Formula, Symmetry, System, Theory, Result, measured
KNiRuO4, "P-1, no. 2", -, r2SCAN+U, density 4.46 g/cm³, -
Li3BiO4, "C2/m, no. 12", -, DFT-r2SCAN, energy of formation -1.7 eV per atom, -
EuAu, "Cmcm, no. 63", -, DFT-r2SCAN, energy of formation -0.9 eV per atom, -
Cr(BF4)F, "C2, no. 5", -, r2SCAN+U, volume 12 Å³ per atom, -
RbCaF3, Pm-3m, -, DFT-r2SCAN, volume 18 Å³ per atom, volume = 17.56 Å³/atom (diffraction)
beryllium diboride, "F-43m, no. 216", -, DFT-r2SCAN, bulk modulus 222 GPa, "BeB2 (phase not stated): bulk modulus = 163 GPa (ceramic, contains small amount of Be2B, density 2.25 g/cm3)"
RbNbN2, I-42d, -, DFT-PBE, density 4.27 g/cm³; energy above competing phases -163 meV/atom; cohesive energy 5.38 eV/atom, -
lanthanum monochloride, "R-3m, no. 166", -, DFT-r2SCAN, volume 34 Å³ per atom, -
AcCdInO4, Pnma, -, DFT-r2SCAN, energy of formation -2.2 eV per atom, -
Co2Fe3AlO8, R3m, -, r2SCAN+U, density 5.00 g/cm³; energy above competing phases 60 meV/atom, -
Sr2ZnO2Cl2, I4/mmm, -, DFT-HSE06, net moment 0.0 μB per atom, -
sodium tetrahydridogallate, "I-4, no. 82", -, DFT-r2SCAN, density 1.94 g/cm³; energy above competing phases 28 meV/atom; cohesive energy 2.35 eV/atom, -
Ta2CAs, "P63/mmc, no. 194", -, DFT-r2SCAN, bulk modulus 224 GPa, -
ordered Sr0.2Ca0.8O, "R-3m, no. 166", -, r2SCAN+U, density 3.77 g/cm³; energy above competing phases 18 meV/atom, -
GeF2, Pbcn, -, r2SCAN+rVV10, net moment 0.0 μB per atom, -
Rb2Se3, "Cmc21, no. 36", -, r2SCAN+rVV10, density 4.10 g/cm³; energy above competing phases -47 meV/atom; cohesive energy 2.92 eV/atom, -
KBaTl4, P-6m2, -, DFT-r2SCAN, net moment 0.0 μB per atom, -
lanthanum manganese oxide, "Imma, no. 74", -, r2SCAN+U, net moment 0.8 μB per atom, -
rubidium beta-gallate (RbGa11O17), -, -, DFT-r2SCAN, density 5.35 g/cm³; cohesive energy 4.86 eV/atom, -
NaScSe2, "R-3m, no. 166", -, HSEsol, energy of formation -1.8 eV per atom, -
BaLu2O4, Fd-3m, -, DFT-r2SCAN, energy of formation -3.5 eV per atom, -
GdPd3As2, "C2/m, no. 12", -, DFT-r2SCAN, energy of formation -0.8 eV per atom, -
BaPb2F6, "P3, no. 143", -, HSEsol, net moment 0.0 μB per atom, -
CrVO3, "R3c, no. 161", "double counting: following, kelvin: 600", PBEsol+DMFT at 600 K, magnetic ions' share of the states at the poorer edge of that gap 73 %, -
EuAl2, "Fd-3m, no. 227", -, DFT-r2SCAN, net moment 0.0 μB per atom, -
CaLu2HfO6, "Pc, no. 7", without spin polarization, DFT-r2SCAN, computed least direct gap 5.48 eV, -
Pd6Tl2B, "Fm-3m, no. 225", -, DFT-r2SCAN, bulk modulus 146 GPa, -
VCr2Si6, "C222, no. 21", -, DFT-PBE, density 4.90 g/cm³; energy above competing phases 19 meV/atom; cohesive energy 4.94 eV/atom; states at Fermi level 0.47 per eV per atom, -
DyRh2In, "Fm-3m, no. 225", -, DFT-PBE, bulk modulus 131 GPa, -
Co3Ni, "Pm-3m, no. 221", -, DFT-PBE, computed band gap 0.0 eV, -
ordered Rb0.5Na0.5PO3, "P1, no. 1", -, DFT-r2SCAN, net moment 0.0 μB per atom, -
copper(I) orthovanadate, "I-42m, no. 121", -, DFT-HSE06, net moment 0.0 μB per atom, -